crystal	space group	case	measured	theory	theoretical electronic band gap [eV]
LuCu4In	F-43m, #216	(001) in-plane biaxial strain of +1.2%	-	DFT-PBEsol	0.00
GaBiS2	P2/c, #13	-	-	HSEsol	0.00
Ti3STe5	P3m1, #156	-	-	DFT-HSE06	0.00
TaNbW6	P4/mmm, #123	-	-	HISS	0.00
CaFe2Al3	P4/mmm	-	-	r²SCAN+SOC	0.00
GaAl2N3	Imm2, #44	6 GPa	GaAl2N3 (alloy, P63mc): band gap 4.87 eV (film, optical transmittance and reflectance)	PBEsol+D3(BJ)	3.21
LiRuIn2	Fm-3m, #225	-	-	WC	0.00
LaAgZnIn	F-43m, #216	-	-	DFT-PBEsol	0.00
Cs2BeO2	I4/mmm, #139	-	-	GW (G₀W₀@HSE06)	5.25
Ta3NbAs4P4	P1, #1	-	-	DFT-HSE06	0.00
MgZn2In2O6	R3m	-	-	r²SCANh	1.96
AsSeCl	P21/m, #11	-	-	CAM-B3LYP	3.89